Calculated properties

HSE06 hybrid DFT run on O4 Sr1 Y2 (Fd-3m), using the SrIn2O4 cell parameters finished: calculated band gap = 5.74 eV [experimental value: unstrained O4 Sr1 Y2 (Pnma): band gap = 6.1 eV (vacuum-ultraviolet reflectance)]